MgTaCo2 (space group P4/mmm), -0.8% biaxial strain in the (001) plane by DFT-PBEsol → net magnetization 0.1 μB/atom
iron tin silicide (Fe9Sn2Si) (space group Immm) by DFT-PBEsol → mass density 8.737 g/cm^3, avg. NN distance rNN 2.429 angstrom, a 4.056 angstrom, unit-cell edge length b 5.921 angstrom, c 12.16 angstrom, average distance d_avg from Sn to the 8 nearest atoms 2.575 angstrom
Hf2Bi (space group I4/mmm) by DFT-HSE06 → formation energy from the elements -0.2 eV/atom
potassium metaniobate (space group P4mm), +2% uniaxial strain parallel to [001] by DFT (LDA) → calculated lowest direct bandgap 2.453 eV
Cl2 I2 Pb1 Sr1 (space group P-1) by r²SCAN+rVV10 → calculated bandgap energy 3.4 eV
intermetallic YNi3Zn2 (space group P6/mmm), lattice fixed to that of YNi3Cu2 by DFT-HSE06 → D(E) averaged from about 0.2 eV below to about 0.2 eV above EF 0.406 states/eV per atom, largest on-site spin moment 0.021 μB
cadmium monoxide (space group R3m) by DFT-PBEsol → volume per atom 16 Å3/atom [experimental value: CdO (Fm-3m): volume = 12.94 Å³/atom (diffraction)]
intermetallic Nb5Pd (space group Cmmm) by r²SCAN+D3(BJ) → D(E) averaged from about 0.2 eV below to about 0.2 eV above EF 0.803 states/eV per atom
magnesium carbodiimide (space group P6_3/mmc) by DFT-r2SCAN → a 3.254 angstrom, c 9.422 angstrom, mass density 2.473 g/cm^3, avg. NN distance rNN 1.467 angstrom, distance from carbon to the closest atom in its first coordination shell 1.226 angstrom, longest center-to-vertex distance in the C coordination polyhedron 1.226 angstrom
TaW4N5 (space group Amm2) by AM05 → volume per atom 10 Å3/atom
intermetallic Hf3Co4Zn (space group R-3m) by DFT-r2SCAN → volume per atom 15 Å3/atom
Be6 O1 Te5 (space group P31m) by PET-OMAD-S (machine-learned potential) → volume per atom 19 Å3/atom